Formula & Space group & System & Functional & Result & experiment \\
\hline
orthorhombic Ta$_{2}$NbB$_{4}$ & Immm, no. 71 & - & rev-vdW-DF2 & average DOS within approximately ±0.2 eV of the Fermi level 0.276 states/eV per atom & - \\
monoclinic FrHgCu$_{2}$S$_{2}$ & C2/m, no. 12 & at the lattice parameters of FrAuCu$_{2}$S$_{2}$ & GGA-PBEsol & K$_{0}$ 16 GPa & - \\
monoclinic Nb$_{3}$VAs$_{4}$Te$_{4}$ & C2, no. 5 & at 4 GPa & HSE & calculated E$_{g}$ 0.00 eV & - \\
tetragonal K$_{2}$UO$_{4}$ & I4/mmm, no. 139 & - & MACE-MPA-0 (machine-learned potential) & V/N 18.4 A^3/atom & volume = 17.62 Å³/atom (diffraction) \\